Simulation summary

Ag3Cu3Sn2 (space group Pm), under biaxial strain of +1.5% in the (001) plane, other dimensions fixed
functional: DFT (PBEsol)
density of states within about 0.2 eV of the Fermi level: 0.249 states/eV per atom
energy relative to the unstrained cell: 5.295 meV/atom
mean in-plane stress, positive in tension: 3.330 GPa

Ni3Au (space group R-3m), +0.75% shear deformation between [1-100] and [11-20]
functional: DFT (PBEsol)
density of states within about 0.2 eV of the Fermi level: 1.504 states/eV per atom
mean Fermi velocity: 2.311 10⁵ m/s
spin polarisation near the Fermi level: -75.35 %
largest spin moment on one atom: 0.666 μB
energy relative to the unstrained cell: 0.159 meV/atom
shear stress: 0.559 GPa

Sr2ZrNbO6 (space group P4/mmm), at a pressure of 2 GPa
functional: DFT (PBEsol)
density of states within about 0.2 eV of the Fermi level: 0.220 states/eV per atom

Ti (titanium) (space group Fm-3m)
functional: rev-vdW-DF2
density of states within about 0.2 eV of the Fermi level: 1.684 states/eV per atom
mean Fermi velocity: 3.518 10⁵ m/s
Drude plasma energy (mean over directions): 5.994 eV
resistivity times mean free path, ρλ (mean over directions): 5.261 10⁻¹⁶ Ω m²
experiment: Ti (P63/mmc): plasma energy 2.52 eV (Drude fit by eye to infrared optical constants)

gray tin (elemental tin)
functional: DFT (LDA)
remark: doubtful
density of states within about 0.2 eV of the Fermi level: 0.106 states/eV per atom

ordered W0.25Mo0.75 (space group Pmma), +1.2% [001] uniaxial strain
functional: TPSS
density of states within about 0.2 eV of the Fermi level: 0.566 states/eV per atom

AgInOTe (space group P3m1), cell parameters taken from AgInOSe
functional: PBE+D3(BJ)
density of states within about 0.2 eV of the Fermi level: 0.432 states/eV per atom

Sn3Ge3Si4 (space group Imm2)
functional: DFT (PBE)
density of states within about 0.2 eV of the Fermi level: 0.082 states/eV per atom

zinc-blende tungsten monocarbide
functional: DFT (r2SCAN)
density of states within about 0.2 eV of the Fermi level: 0.502 states/eV per atom
mean Fermi velocity: 4.476 10⁵ m/s

ordered Ba0.5Sr0.5NbO3 (space group Fm-3m)
functional: DFT (PBE)
density of states within about 0.2 eV of the Fermi level: 0.250 states/eV per atom

Si5C3 (space group Pm), -1% [100] uniaxial strain
functional: rev-vdW-DF2
density of states within about 0.2 eV of the Fermi level: 0.124 states/eV per atom
energy relative to the unstrained cell: 1.211 meV/atom
uniaxial stress, positive in tension: -3.053 GPa

LaZn2 (space group P6/mmm)
functional: PBE+D3(BJ)
density of states within about 0.2 eV of the Fermi level: 0.829 states/eV per atom
mean Fermi velocity: 4.013 10⁵ m/s

Zr4CN3 (space group Cmmm), -0.75% equibiaxial strain in (001)
functional: RPBE
density of states within about 0.2 eV of the Fermi level: 0.288 states/eV per atom

MnFeGe (space group P63/mmc)
functional: DFT (r2SCAN)
density of states within about 0.2 eV of the Fermi level: 1.153 states/eV per atom
spin polarisation near the Fermi level: -53.77 %
largest spin moment on one atom: 2.923 μB

PdAuSn8 (space group C222), -3% equibiaxial strain in (100)
functional: DFT (r2SCAN)
remark: doubtful
density of states within about 0.2 eV of the Fermi level: 0.377 states/eV per atom
energy relative to the unstrained cell: 13.39 meV/atom

TaPF (space group P3m1)
functional: DFT (PBEsol)
density of states within about 0.2 eV of the Fermi level: 0.645 states/eV per atom
mean Fermi velocity: 3.757 10⁵ m/s

TiMoCo4 (space group F-43m)
functional: DFT (LDA)
density of states within about 0.2 eV of the Fermi level: 1.805 states/eV per atom
largest spin moment on one atom: 0.000 μB

La2RuAlO6 (space group I4/m)
functional: DFT (r2SCAN)
density of states within about 0.2 eV of the Fermi level: 0.369 states/eV per atom
spin polarisation near the Fermi level: -99.82 %
largest spin moment on one atom: 0.584 μB

TaTiWMo (space group Pmmn)
functional: DFT (PBEsol)
density of states within about 0.2 eV of the Fermi level: 0.990 states/eV per atom

PbSrIr2O6 (space group P-6m2)
functional: DFT (LDA)
density of states within about 0.2 eV of the Fermi level: 0.459 states/eV per atom

beta-lithium aluminide, +2% [001] uniaxial strain
functional: DFT (PBE)
density of states within about 0.2 eV of the Fermi level: 0.173 states/eV per atom
mean Fermi velocity: 5.793 10⁵ m/s
energy relative to the unstrained cell: 0.622 meV/atom
uniaxial stress, positive in tension: 0.685 GPa

ordered Ta0.5Nb0.5As (space group R-3m)
functional: TPSS
density of states within about 0.2 eV of the Fermi level: 0.861 states/eV per atom
mean Fermi velocity: 4.906 10⁵ m/s

Nb3Cu (space group Pm-3m)
functional: MS2
density of states within about 0.2 eV of the Fermi level: 1.266 states/eV per atom
mean Fermi velocity: 3.686 10⁵ m/s

Li6CS (space group P-6m2), +3% biaxial strain in the (0001) plane, other dimensions held
functional: DFT (r2SCAN)
density of states within about 0.2 eV of the Fermi level: 0.080 states/eV per atom